DFT results

DFT-PBEsol gives Ta3Al5 [Pmmm, orthorhombic] a volume of 16.0 Å³ per atom.
CHGNet 0.3.0 (machine-learned potential) predicts that BaB6 [Pm-3m] has a volume of 11.1 Å³ per atom. In experiments on it, the volume is 11.11 Å³/atom (diffraction).
DFT (LDA) predicts that ZrWSi4 [C2/m] has a DOS within ~0.2 eV of E_F of 0.300 states/eV per atom.
DFT (r2SCAN) gives Cd5S3Se2 [I-4m2, tetragonal] a Hill shear modulus of 16.25 GPa, an E_VRH of 44.51 GPa, a single-crystal elastic constant C11 of 84.54 GPa, a single-crystal elastic constant C12 of 35.57 GPa and a single-crystal elastic constant C13 of 50.77 GPa.
SevenNet-0 (machine-learned potential) gives LaYAl2O6 [I-42m, tetragonal] a volume of 10.8 Å³ per atom.
r2SCAN+D3(BJ) predicts that In3GaSe4 [P3m1, trigonal] (-1% uniaxial strain along [0001]) has an average electron effective mass of 0.11 m₀.
GFN1-xTB (tight binding) gives WSi3C4 [P3m1, trigonal] a frequency of the lowest Γ-point optical mode (negative values denote imaginary frequencies) of 73.82 cm^-1.
PBE+D3(BJ)+U gives Cu4O2SeS [P2, monoclinic] (-1.5% biaxial strain in the (001) plane) a DOS within ~0.2 eV of E_F of 0.396 states/eV per atom.
DFT-PBEsol predicts that B1 magnesium selenide has an average electron effective mass of 0.28 m₀.
optB88-vdW gives dhcp aluminum a DOS within ~0.2 eV of E_F of 0.432 states/eV per atom and an avg. Fermi velocity v_F of 12.51 10⁵ m/s.
PET-OMAD-S (machine-learned potential) gives YNb [Pm-3m, cubic] a ΔE_f of 0.56 eV per atom.
GW (G0W0 from PBE) predicts that rutile germania [P42/mnm, tetragonal] has a computed E_gap of 3.63 eV. In experiments on GeO2 (P42/mnm), the band gap is 4.6 eV (rutile, single crystal, spectroscopic ellipsometry).